DFT-r2SCAN predicts that CuLi2GeO4 (I-42m, #121) has a volume of 10.6 Å³/atom.

DFT-r2SCAN predicts that the strontium manganese copper arsenide Sr3Mn2Cu2As4 (Immm, #71) has a largest atomic moment of 3.90 μB, a magnetisation of 0.00 T, a size of the spin polarisation at Fermi level of 0.0 % and a lead of parallel spins over the best other order of -283 meV per magnetic atom.

DFT-r2SCAN gives Cu3Be2Zn (P4/mmm) a volume of 10.5 Å³/atom.

r2SCAN+D4 predicts that AuAsTe (P2_12_12_1, #19) has a formation energy of -0.04 eV/atom.

DFT-PBE predicts that Bi2LuO4Br (P4/mmm, #123) has a formation energy of -1.94 eV/atom.

r2SCAN+U gives CoLiPO4 (Cc, #9) a net magnetic moment of 0.00 μB/atom. In the lab, CoLiPO4 (olivine, orthorhombic, Pnma) shows a saturation moment per atom of 0.5143 μB (along b, pulsed-field magnetization).

DFT-r2SCAN predicts that Sc2Li4P3Cl (P-3m1, #164) has a bulk modulus of 46 GPa.

DFT-PBE gives the potassium silver selenide K2Ag4Se3 (P-4m2, #115) a net magnetic moment of 0.00 μB/atom.

DFT-r2SCAN gives the thallium silver scandium fluoride Tl2AgScF6 (Fm-3m, #225) a formation energy of -2.73 eV/atom.

r2SCAN+rVV10 predicts that PbSb2O6-type MnSb2O6 has a density of 6.07 g/cm³, an energy above competing phases of 45 meV/atom and a cohesive energy of 4.62 eV/atom.

r2SCAN+U gives WMnO3F3 (P1, #1) a calculated band gap of 1.39 eV.

r2SCAN+U+rVV10 predicts that the cesium chromium tin chloride Cs2CrSnCl6 (C2/c, #15) has a density of 3.62 g/cm³ and an energy above competing phases of 18 meV/atom.